Compound; Symmetry; Case; Functional; Remark; Result; lab value
iron palladium; R-3m; -; PBEsol; -; net magnetic moment μ 1.59 μ_B/atom; Fe0.5Pd0.5 (alloy, Fm-3m): saturation moment per atom 1.604 μB
silver platinum yttrium oxide AgPt₂YO₄; I4/mmm; -; MACE-MPA-0 (machine-learned potential); without LO-TO splitting; ω_max(Γ) 632 cm⁻¹; -
indium aluminum nitride In₅AlN₆; Cm; +1.5% axial strain in the [100] direction; PBEsol; doubtful: the gap is so narrow that the bands may be crossed or inverted; calculated band gap Eg 0.10 eV; -
Fe-Pd-Pt-Ni compound Fe₂PdPt₃Ni₂; Cmmm; -; r2SCAN; -; net magnetic moment μ 1.26 μ_B/atom; -
Ni₂SeTe; P-3m1; in the Cr₂SeTe lattice; PW91; -; net magnetic moment μ 0.15 μ_B/atom; -
orthorhombic strontium zirconate; Pnma; -; PBE; -; calculated lowest direct bandgap 3.823 eV; -
lithium strontium rhenium oxide LiSr₂ReO₆; P4/mmm; ordered P4/mmm structure with 67% unlike-atom pairs; HSE06@PBE; -; calculated band gap Eg 1.64 eV; -
Li8VO6; R-3; -; WC; -; net magnetic moment μ 0.07 μ_B/atom; -
InAl₃AsBi₃; Cm; +2.4% biaxial strain parallel to (001), zero out-of-plane strain; MACE-MPA-0 (machine-learned potential); -; "elastic strain energy 9.775 meV per atom; average in-plane stress (tensile positive) 1.925 GPa"; -
zirconium titanium silicide ZrTiSi₄; Amm2; (001) biaxial strain, ε = +1%; PET-MAD-S 1.6 (machine-learned potential); -; volume 15.6 Å3/atom; -
sodium lithium bismuth sulfide NaLi₂Bi₃S₆; C2/m; +3% biaxial strain parallel to (010), zero out-of-plane strain; HSE06; -; calculated band gap Eg 2.04 eV; -
Tl₈C₄Te₂SeS; R3m; (11-20) biaxial strain, ε = +1%; r2SCAN; -; "elastic strain energy 1.017 meV per atom; average in-plane stress (tensile positive) 0.729 GPa"; -